Calculations on ordered ScTa0.5Nb0.5O4 in P2, #3 with DD-RSH-CAM yield a threshold energy for strong absorption (10 per micrometer) of 6.572 eV, a R at 589 nm of 12.07 %, a real part of the complex refractive index at 589 nm of 2.065, a k at 589 nm of 0.000, a real part of the complex refractive index at 193 nm of 2.847 and a k at 193 nm of 0.038.

Calculations on CdI3 in C2, #5 (+1.6% biaxial strain in the (100) plane) with HSE06 yield a threshold energy for strong absorption (10 per micrometer) of 3.123 eV, a R at 589 nm of 15.36 %, a real part of the complex refractive index at 589 nm of 2.289, a k at 589 nm of 0.000, a real part of the complex refractive index at 193 nm of 1.882 and a k at 193 nm of 0.578.

With GW (G0W0@HSE06), we obtain for CdPb3Se4 in Amm2, #38 (at 4 GPa) a threshold energy for strong absorption (10 per micrometer) of 1.911 eV, a R at 589 nm of 48.32 %, a real part of the complex refractive index at 193 nm of 1.198 and a k at 193 nm of 2.055.

With r2SCAN, we obtain for Hf2NiFeO6 in R3, #146 a threshold energy for strong absorption (10 per micrometer) of 4.327 eV.

Calculations on Ga2Se3 in Pnma with rev-vdW-DF2 yield a threshold energy for strong absorption (10 per micrometer) of 2.159 eV, a R at 589 nm of 31.79 %, a real part of the complex refractive index at 589 nm of 3.529, a k at 589 nm of 0.428, a real part of the complex refractive index at 193 nm of 1.942 and a k at 193 nm of 2.155. When Ga2Se3 (F-43m) is measured, the refractive index is 2.7 (Wemple-DiDomenico fit to the index from reflectance below the gap).

Calculations on wolframite InTaO4 in P2/c (+2% biaxial strain in the (010) plane) with PBEsol yield a threshold energy for strong absorption (10 per micrometer) of 3.940 eV, a R at 589 nm of 16.79 %, a real part of the complex refractive index at 589 nm of 2.388, a k at 589 nm of 0.000 and a real part of the complex refractive index at 193 nm of 1.780.

Calculations on ZrAl2PbO6 in Amm2, #38 with r2SCAN yield a threshold energy for strong absorption (10 per micrometer) of 4.625 eV, a R at 589 nm of 14.18 %, a real part of the complex refractive index at 589 nm of 2.208, a k at 589 nm of 0.000, a real part of the complex refractive index at 193 nm of 2.567 and a k at 193 nm of 0.888.

With TASK, we obtain for Sb2SeO6 in Ccce, #68 a threshold energy for strong absorption (10 per micrometer) of 3.526 eV, a R at 589 nm of 16.58 %, a real part of the complex refractive index at 589 nm of 2.374, a k at 589 nm of 0.000, a real part of the complex refractive index at 193 nm of 2.529 and a k at 193 nm of 1.403.

With PBEsol, we obtain for Al2GaB2P5 in R3m, #160 (on the lattice of GaAl2B2As5) a threshold energy for strong absorption (10 per micrometer) of 2.331 eV, a R at 589 nm of 35.77 %, a real part of the complex refractive index at 589 nm of 3.957, a k at 589 nm of 0.264, a real part of the complex refractive index at 193 nm of 1.284 and a k at 193 nm of 2.705.

Calculations on pyrite-type GeN2 with PBEsol yield a threshold energy for strong absorption (10 per micrometer) of 3.458 eV, a R at 589 nm of 23.38 %, a real part of the complex refractive index at 589 nm of 2.872, a k at 589 nm of 0.000, a real part of the complex refractive index at 193 nm of 2.380 and a k at 193 nm of 1.743.

Calculations on MgSrO4 in C2, #5 (+1% biaxial strain in the (100) plane) with PBEsol yield a threshold energy for strong absorption (10 per micrometer) of 3.474 eV, a R at 589 nm of 10.80 %, a real part of the complex refractive index at 589 nm of 1.979, a k at 589 nm of 0.000, a real part of the complex refractive index at 193 nm of 2.236 and a k at 193 nm of 0.200.

Calculations on OsO4 in C2/c, #15 (at 1.5 GPa) with GW (G0W0@r2SCAN) yield a threshold energy for strong absorption (10 per micrometer) of 6.456 eV, a R at 589 nm of 11.70 %, a real part of the complex refractive index at 589 nm of 2.039, a k at 589 nm of 0.000, a real part of the complex refractive index at 193 nm of 3.281 and a k at 193 nm of 0.098.